crystal, space group, functional, cell volume per atom [A^3/atom], observed
Fe16Ge7HgO32, Cm, r2SCAN+U, 10.9, -
La2S10ScZr4, C2/m, r²SCAN, 21.4, -
CsGe2PdPt, I-4m2, r²SCAN, 25.9, -
L12 AlCu3, -, r²SCAN, 12.1, -
AlMg5SbTe7Zn2, Pmm2, r2SCAN+rVV10, 31.5, -
Re7MnB16, Pmma, r²SCAN, 8.9, -
BeCdTe2, I-42d, r2SCAN+rVV10, 27.8, -
Al6As16Be5Ge5, P-4, HSE06, 21.0, -
GaInO8Zn5, P21/m, r²SCAN, 11.8, -
HfK2O3, Cmcm, r²SCAN, 17.7, -
KEuF4, Pnma, r²SCAN, 14.5, -
Al2HgO4, Fd-3m, HSEsol, 10.5, -
CuGa2HO4, Pmn21, r2SCAN+D4, 9.7, -
O5TaU, Pbcm, r2SCAN+U, 14.1, -
Bi3Ga2O9Rh, P-3, HSE06+D3, 14.1, -
pyrochlore Lu2O7Sn2, -, r²SCAN, 12.4, -
C6HfMo3Ti2, R3m, r²SCAN, 10.5, -
AgAu3Be2O8, P21/m, r2SCAN+rVV10, 12.0, -
AsGe2ITe3, R-3m, r2SCAN+D4, 29.1, -
ilmenite-type O3TiZn, R-3, r2SCANh, 10.2, -
FeIr2Ni2, R-3m, r²SCAN, 12.6, -
Mg2Te3Zn, Pnnm, r2SCAN+rVV10, 32.0, -
ZrTe3O8, Ia-3, r²SCAN, 15.4, "volume = 15.06 Å³/atom (293 K, diffraction)"
GaGe2Sb, I-42d, r2SCAN+rVV10, 25.7, -
AgAuHg2S4SeSi, P21, r²SCAN, 24.2, -
NiGeSe, Pca21, r²SCAN, 16.2, -
N17Ti16, P-1, r2SCAN+rVV10, 9.6, -
AgK3Se, Pnma, r2SCAN+rVV10, 41.9, -
S2Ti, R-3m, r2SCAN+rVV10, 21.2, S2Ti (C2/m): volume = 39.12 Å³/atom (diffraction)
AsO6SbSi, P312, r2SCAN+D4, 10.8, -
Ba2PdPt, P21/m, r²SCAN, 30.0, -
Br6Rb3Sc, P21/c, r2SCAN+rVV10, 34.4, -